Calculated properties

## Pt3Pd4Cu (I4/mmm), at 15 GPa
HSE results
calculated VBM–CBM gap: 0.00 eV

## Ni$_4$ReY (F$\bar{4}$3m)
GGA-PBEsol results
heat of formation: 0.01 eV per atom

## MgO$_8$P$_4$ (P$\bar{1}$)
MACE-MPA-0 (machine-learned potential) results
polycrystalline shear modulus in the Voigt-Reuss-Hill approximation: 17.86 GPa
VRH Young's modulus: 43.66 GPa
VRH Poisson's ratio: 0.223
v$_L$ (polycrystal): 4.560 km/s
transverse sound velocity v$_t$ of the polycrystalline aggregate: 2.724 km/s
Debye characteristic temperature from elastic data: 366.7 K

## B1 NY, -0.75% axial strain in the [001] direction
DD-RSH-CAM results
calculated E$_g$^dir: 1.524 eV
observed: unstrained NY (Fm-3m): smallest direct gap 1.45 eV (powder, optical absorption edge)

## AgCu$_7$In (Imm2)
MACE-MPA-0 (machine-learned potential) results
heat of formation: 0.05 eV per atom

## CdCu$_4$S$_5$ (I$\bar{4}$)
MACE-MPA-0 (machine-learned potential) results
mean atomic volume: 19.3 Å³ per atom

## C$_6$H$_5$FN$_2$ (P$\bar{1}$)
HSE06+D3(BJ) results
conduction-band effective mass: 4.87 m_e

## SeSn$_2$Te, 2D sheet
vdW-DF3-opt2 results
electron affinity χ: 3.56 eV

## FeSbTe (P2$_1$/c), +1.5% axial strain in the [100] direction
PET-OMAD-S (machine-learned potential) results
mean atomic volume: 20.0 Å³ per atom

## PbNbO3 (Pm-3m)
r²SCAN results
reflectivity at 589 nm: 33.47 %
index of refraction at 589 nm: 0.459
imaginary refractive index (589 nm): 0.793
index of refraction at 193 nm: 2.044
imaginary refractive index (193 nm): 1.440

## Bi$_2$O$_7$Sr$_2$ (Imma)
GGA-PBEsol results
calculated E$_g$^dir: 0.590 eV

## Te$_3$W (Cmcm)
r2SCAN+rVV10 results
average DOS within approximately ±0.2 eV of the Fermi level: 0.365 states/eV per atom
polycrystalline shear modulus in the Voigt-Reuss-Hill approximation: 32.48 GPa
VRH Young's modulus: 79.24 GPa
VRH Poisson's ratio: 0.220

## Ca2LaIn9 (I4/mmm)
GGA-PBEsol results
calculated VBM–CBM gap: 0.00 eV

## HfMoNb (P3m1)
sX-LDA results
average DOS within approximately ±0.2 eV of the Fermi level: 0.868 states/eV per atom
Fermi velocity averaged over the Fermi surface: 4.498 10⁵ m/s

## C$_6$H$_2$Br$_2$N$_2$O (P2$_1$2$_1$2$_1$), at a pressure of 4 GPa
BLYP+D3(BJ) results
conduction-band effective mass: 3.56 m_e

## CoNi$_3$O$_8$Sr (R$\bar{3}$m)
r²SCAN results
remark: without LO-TO splitting
highest phonon wavenumber at q = 0 (without LO–TO splitting): 636 cm-1

## BeCd$_2$Te$_3$ (Cmc2$_1$)
GGA-PBEsol results
heat of formation: -0.35 eV per atom

## Xe (Fm$\bar{3}$m), at a pressure of 4.5 GPa
optB86b-vdW results
mean atomic volume: 40.4 Å³ per atom

## CS$_{14}$ (R$\bar{3}$m), at a pressure of 1 GPa
DFT-LDA results
remark: without LO-TO splitting
highest phonon wavenumber at q = 0 (without LO–TO splitting): 1531 cm-1

## LiNbIrAl (F-43m)
HISS results
calculated VBM–CBM gap: 0.93 eV

## AuCo$_6$In$_4$Pd (P3m1)
r²SCAN results
average DOS within approximately ±0.4 eV of the Fermi level: 0.568 states/eV per atom
spin polarisation near the Fermi level: -48.13 %
highest spin moment of any atom: 2.189 Bohr magnetons

## ZnGa2SnO6 (R3), +3% uniaxial strain along [11-20]
DFT-LDA results
conduction-band effective mass: 0.20 m_e

## CuSc$_6$SeTe (P$\bar{6}$)
PET-OMat-S (machine-learned potential) results
mean atomic volume: 21.0 Å³ per atom

## SnTi$_3$ (Pm$\bar{3}$m), +2.25% shear, axes [110] and [001]
HSE results
average DOS within approximately ±0.2 eV of the Fermi level: 0.841 states/eV per atom
strain energy: 3.000 meV per atom
shear stress σ$_s$: 2.362 GPa

## KLaO$_6$Sn$_2$ (P4/mmm), -2.4% axial strain in the [100] direction
PBEsol+D3(BJ) results
calculated E$_g$^dir: 2.192 eV

## Ca2PtNi3P4 (P-4m2)
BEEF-vdW results
calculated VBM–CBM gap: 0.00 eV

## AuPbBi (F-43m)
HSE results
average DOS within approximately ±0.2 eV of the Fermi level: 0.301 states/eV per atom

## Pd$_3$Rh$_2$ (R$\bar{3}$m), at a pressure of 4 GPa
r²SCAN results
ΔV/V$_0$: -1.737 %

## N$_2$PbSiTi$_4$ (P$\bar{6}$m2), keeping the Ti$_4$SnSiN$_2$ lattice
GGA-PBEsol results
elastic constant C$_{33}$: 291.9 GPa
elastic constant C$_{44}$: 111.2 GPa
VRH Poisson's ratio: 0.293
v$_L$ (polycrystal): 6.365 km/s
transverse sound velocity v$_t$ of the polycrystalline aggregate: 3.447 km/s
Debye characteristic temperature from elastic data: 486.6 K

## Ga$_3$Hf$_2$ (P$\bar{1}$)
r2SCAN-L results
mean atomic volume: 18.0 Å³ per atom
observed: Ga3Hf2 (Fdd2): volume 17.53 Å³/atom (diffraction)

## Au$_3$Ga$_6$Pd (P3m1), at a pressure of 12 GPa
r²SCAN results
average DOS within approximately ±0.2 eV of the Fermi level: 0.264 states/eV per atom

## Au$_8$In (I4/mmm)
LDA (VWN) results
remark: doubtful
average DOS within approximately ±0.2 eV of the Fermi level: 0.340 states/eV per atom